{"compound": "Sb2SnTe4", "space_group": "R-3m", "system": "under uniaxial strain of -0.75% in the [1-100] direction", "method": "r2SCAN+rVV10", "average volume per atom [Å³ per atom]": 33, "observed": "unstrained Sb2SnTe4 (R-3m): volume 31.94 Å³/atom (diffraction)"}